ZrPt3Se5Te3 (space group P3m1) | HSE03 | calculated band gap 0.00 eV
Sn3N4 (space group P31c) | HSE06@PBE | calculated band gap 1.17 eV [lab value: Sn3N4 (Fd-3m): band gap 1.6 eV (powder, soft X-ray absorption and emission spectroscopy)]
matlockite-type BiOI | RPBE+D3 | calculated band gap 1.60 eV [lab value: band gap 1.8 eV]
HfZrS2Se2 (space group Cm), [001] axis strained uniaxially by +2.25% | PBE+D3(BJ) | calculated band gap 0.45 eV
rhombohedral GeSe (space group R3m) | rev-vdW-DF2 | calculated band gap 0.44 eV [lab value: GeSe (orthorhombic distorted rocksalt, Pnma): band gap 1.1 eV]
Hf3ZrO8 (space group P4/mmm) | rev-vdW-DF2 | calculated band gap 3.47 eV
Fe5Pd (space group P-3m1), lattice fixed to that of Fe5Ni | PBE | calculated band gap 0.00 eV
CrB-type CaSi, under 4 GPa | r²SCAN | calculated band gap 0.00 eV
corundum-type In2O3 (space group R-3c) | WC | calculated band gap 0.89 eV [lab value: optical gap 3.7 eV (corundum (α))]
SnHfO4 (space group Cmmm) | HSE06@PBE | calculated band gap 3.91 eV
tetragonal TlS (space group I4/mcm) | HSEsol | calculated band gap 1.23 eV [lab value: band gap 0.9 eV]
ZrTiO4 (space group P21/m), +1.5% biaxial (100) strain at constant perpendicular cell length | PBE | calculated band gap 2.78 eV [lab value: unstrained ZrTiO4 (alloy, Pbcn): band gap 3.65 eV (diffuse reflectance at room temperature)]
WSe2, atomically thin sheet, lattice fixed to that of WS2 | HSE06 | calculated band gap 2.00 eV
WMoSe2Te2 (space group P3m1), [11-20] axis strained uniaxially by +1.5% | HSE06 | calculated band gap 0.90 eV
InGaO3 (space group C2/m) | WC | calculated band gap 1.38 eV [lab value: band gap 3.3 eV (β-Ga2O3 type, approximate)]
Nb2AsP (space group Imm2), (001) biaxial strain, ε = +1% | AM05 | calculated band gap 0.00 eV
YAl2N3 (space group Cmc21), [010] axis strained uniaxially by -2% | HSE06@PBE | calculated band gap 3.54 eV
GaInN2 (space group R-3m) | SCAN | calculated band gap 0.74 eV [lab value: In0.5Ga0.5N (alloy, wurtzite, P63mc): band gap 1.75 eV (film, 295 K, optical absorption)]
InPS4 (space group I-4), (001) biaxial strain, ε = -1% | GLLB-SC | calculated band gap 4.02 eV [lab value: unstrained InPS4 (I-4): band gap 3.44 eV]
Pt2Pd2SiGe3 (space group Pm) | PBE | calculated band gap 0.00 eV
GaAl2As3 (space group I-4m2) | GW (G0W0 from PBE) | calculated band gap 1.93 eV
LiAlO2 (space group P3m1) | GW (G0W0 from PBEsol) | calculated band gap 4.34 eV
MoSeTe (space group Pm) | PBEsol | calculated band gap 0.63 eV
ilmenite-type NaNbO3, ε = +2% along [11-20], all other strain components zero | PBE | calculated band gap 3.97 eV [lab value: unstrained NaNbO3 (Pbcm): band gap 3.48 eV]